Computed values

Q: What does r2SCAN give for beryllium-doped GaAs with a dopant concentration of 10^17.6 cm⁻³, grown at 600 °C and anion share 0.5 (remark: an upper limit)?
A: The compensating charge density (log10 of the value in cm⁻³) is 12.

Task: estimate the r2SCAN+rVV10 result for KNaZn2P2 [P-3m1].
Answer: ΔE_f -0.56 eV per atom

Task: estimate the HSE06 hybrid DFT result for LiBiO2 [Ibam].
Answer: calculated direct band gap 3.20 eV

Task: estimate the r2SCAN+rVV10 result for Ag3As2K3 (0001) [R-3m].
Answer: ionization energy calculated with the slab's functional 2.63 eV and χ (same functional as the slab calculation) 1.34 eV

Task: estimate the DFT (PBE) result for Cu Σ5(310) GB + Zr.
Answer: work of separation 3.25 J m⁻², ΔE_seg -1.80 eV per solute, ΔE_seg of the most weakly bound solute -1.80 eV and expansion normal to the grain boundary 1.11 Å

Task: estimate the r2SCAN+rVV10 result for Ge2N4Ti [P-3m1].
Answer: magnetization M 0.00 μB per atom

Task: estimate the r2SCAN+rVV10 result for Cu3LiSe4Sr2 [Pmn2_1].
Answer: magnetization M 0.00 μB per atom

Task: estimate the HSE06 hybrid DFT result for OTeTh [P4/nmm].
Answer: calculated direct band gap 0.89 eV
In experiments on OTeTh (P4/nmm), the optical gap is 1.45 eV (at an unstated temperature, by optical absorption, on a single crystal).

Q: What does r2SCAN+rVV10 give for Ca3NPt [Pm-3m]?
A: The average volume per atom is 20.9 Å³/atom.

Q: What does PBE give for the Σ5(310) grain boundary of molybdenum doped with two boron atoms?
A: The specific grain-boundary energy is -1.88 J m⁻², the embrittling potency ΔE_emb is -0.867 eV per solute and the expansion normal to the grain boundary is 0.477 Å.

Task: estimate the r2SCAN meta-GGA result for hexagonal NdO4P (remark: 4f moments left out).
Answer: magnetization M 0.00 μB per atom

Task: estimate the r2SCAN+rVV10 result for CdCsO4P [P6_3].
Answer: density 4.53 g/cm3, energy above the convex hull of competing phases 26 meV/atom and cohesive energy (E_coh) 4.65 eV per atom

Q: What does r2SCAN meta-GGA give for Cs3NbO4 [P21/m]?
A: The ΔE_f is -2.37 eV per atom.

Q: What does LDA (rigid bands) give for H|Ge1Si1|H at −1% strain with 20×10¹² holes per cm²?
A: The electric-field-induced band gap shift is 51 meV and the t_CET is 1.67 nm.

Q: What does r2SCAN meta-GGA give for NbZr (210) [Pm-3m]?
A: The surface energy is 1.85 J m⁻².

Task: estimate the r2SCAN meta-GGA result for Pd3Ra2Tl [Cm].
Answer: ΔE_f -0.45 eV per atom